{"compound": "orthorhombic Ca2Si", "space_group": "Pnma", "system": "(001) surface", "method": "DFT-r2SCAN", "E_surf [J m-2]": 0.7}
{"compound": "Ca2AsCl", "space_group": "I41/amd", "method": "r2SCAN+rVV10", "formation enthalpy [eV/atom]": -2.0}
{"compound": "Zn3Au5MnMg", "space_group": "#160", "method": "DFT-r2SCAN", "formation enthalpy [eV/atom]": -0.3}
{"compound": "TaOAt2", "space_group": "C2/m", "method": "HSE06+D3", "cell volume per atom [Å^3/atom]": 27}
{"compound": "BaGe2H", "space_group": "#156", "system": "(11-20) surface", "method": "r2SCAN+rVV10", "E_surf [J m-2]": 0.5}
{"compound": "GaAs: GaAs with 3 As removed, in charge state −1, structure e7af58", "method": "Our DFT code (PBEsol)", "ΔE vs. initial structure [eV]": -0.52}
{"compound": "TiSrTeO6", "space_group": "#149", "system": "(0001) surface, against: Si", "method": "band alignment (HSE06, as a correction to r2SCAN+rVV10)", "ΔE_c vs Si (HSE06) [eV]": 2.83, "hole barrier height from Si (HSE06) [eV]": 0.35, "lowest barrier to carrier injection from silicon with the HSE06 hybrid functional [eV]": 0.35}
{"compound": "TaAgBa3O6", "space_group": "#167", "method": "the study of doping limits (r2SCAN, against HSE06's band edges)", "p-type doping limit relative to the valence band maximum [eV]": 0.69, "n-type dopability limit below the conduction-band minimum (CBM) [eV]": 2.62}
{"compound": "antiferrodistortive TiSrO3", "method": "DFT-r2SCAN", "self-trapped hole (STH) binding energy [eV]": 0.17, "energy of the self-trapped hole level above the valence band maximum [eV]": 0.94}
{"compound": "AlN: AlN with 1 C and 2 O added, and 2 N removed, structure 745816", "method": "Our DFT code (PBEsol)", "ΔE vs. initial structure [eV]": -0.04}
{"compound": "K7NaSc8Cl16F16", "space_group": "Fmm2", "method": "DFT-r2SCAN", "calculated band gap E_g [eV]": 4.8}
{"compound": "IrMgNaH6", "space_group": "#216", "method": "DFT-HSE06", "calculated lowest direct bandgap [eV]": 5.15}
{"compound": "Zn25TlPS25", "space_group": "#146", "method": "DFT-r2SCAN", "cell volume per atom [Å^3/atom]": 20}
{"compound": "4H-SiC, doped with 10^17.5 cm⁻³ Al, grown at 2000 °C with anion share 0.5 and 10^−1 bar of hydrogen, annealed at 1200 °C", "method": "Our DFT code (r2SCAN)", "remark": "hydrogen from H2 or its compound with the anion, whichever gives it the lower chemical potential", "log₁₀(p/cm⁻³)": 17.09, "acceptor transition level relative to the VBM [eV]": 0.160, "base-10 logarithm of the compensating charge per cubic centimeter": 13.54, "base-10 logarithm of the equilibrium solubility in cm⁻³": 20.39, "μ − μ_sat [eV]": -1.95}
{"compound": "HfGeO4", "space_group": "#88", "method": "DFT-r2SCAN", "cell volume per atom [Å^3/atom]": 10, "experiment": "volume = 10.34 Å³/atom (diffraction)"}
{"compound": "NbRh4", "space_group": "I4/m", "method": "DFT-PBE", "D_calc [g/cm³]": 11.39, "ΔE vs. competing phases [meV per atom]": 96, "E_coh [eV/atom]": 6.31, "total DOS at the Fermi energy [per eV per atom]": 1.03}
{"compound": "Ga-doped Ge with a doping level of 10^19.25 cm⁻³ and a growth temperature of 900 °C", "method": "Our DFT code (r2SCAN)", "log₁₀(p/cm⁻³)": 19.25, "acceptor transition level relative to the VBM [eV]": 0.00847}
{"compound": "U2PbO7", "space_group": "#166", "method": "DFT-r2SCAN", "cell volume per atom [Å^3/atom]": 14}
{"compound": "Ni4GeSi", "space_group": "#174", "system": "C_i", "method": "DFT-r2SCAN", "binding energy of a single interstitial C atom [eV]": -3.03, "volume change on inserting one C atom [Å3]": 8.1, "C-induced change in net cell magnetic moment (one atom added) [μB]": 0.00}
{"compound": "Fe2YB2", "space_group": "#139", "system": "(001) surface", "method": "RPBE", "remark": "on (001), nearest to B", "ΔE‡(CO* dissociation, RPBE) [eV]": 1.39, "E_TS for CO dissociation in RPBE [eV]": -0.11, "dissociative chemisorption energy of CO with fragments on neighbouring sites at the RPBE level [eV]": -2.49}
{"compound": "TaLiN2", "space_group": "#166", "method": "DFT-r2SCAN", "net magnetic moment μ [μB per atom]": 0.0}
{"compound": "Pt3ScGe", "space_group": "#99", "method": "DFT-r2SCAN", "cell volume per atom [Å^3/atom]": 18}
{"compound": "AlV3N", "space_group": "#63", "method": "DFT-r2SCAN", "net magnetic moment μ [μB per atom]": 0.0}
{"compound": "GaP, doped with 10^19 cm⁻³ Zn, grown at 1000 °C with anion share 0.58", "method": "VASP (PBEsol)", "log₁₀(p/cm⁻³)": 19.00, "acceptor transition level relative to the VBM [eV]": 0.0404, "μ − μ_sat [eV]": -0.783}
{"compound": "Cu4ZrS4", "space_group": "I-42m", "method": "r2SCAN+rVV10", "net magnetic moment μ [μB per atom]": 0.0}
{"compound": "Pd overlayer on Pt/Au(111) (+2% applied strain, 50 °C)", "method": "VASP (RPBE)", "lowest exchange energy E_ex with the second layer [eV]": -0.07, "ΔE_ads(CO) [eV]": -1.76, "frequency of the M–CO stretching mode for atop-bound CO [1/cm]": 471, "vibrational frequency of the C–O stretch of CO on the atop site [1/cm]": 2056}
{"compound": "Sn3CuOs2Nb3", "space_group": "#189", "method": "DFT-r2SCAN", "net magnetic moment μ [μB per atom]": 0.0}
{"compound": "CuInSe2 with 10^18 lithium dopant atoms per cubic centimetre, synthesized at 600 °C with the anion share set to 1 and the copper share to 0.76", "method": "VASP (PBEsol)", "remark": "a lower limit", "base-10 logarithm of the equilibrium solubility in cm⁻³": 21.50}
{"compound": "ThBa2C6", "space_group": "#12", "system": "(112) surface", "method": "r2SCAN+rVV10", "electron work function [eV]": 2.1}
{"compound": "Ru2LaP", "space_group": "#63", "method": "DFT-r2SCAN", "cell volume per atom [Å^3/atom]": 18}
{"compound": "CoTiGe", "space_group": "#189", "method": "DFT-r2SCAN", "cell volume per atom [Å^3/atom]": 14}
{"compound": "MgAgAs-type PbAuY", "system": "(110) surface", "method": "DFT-r2SCAN", "electron work function [eV]": 3.9}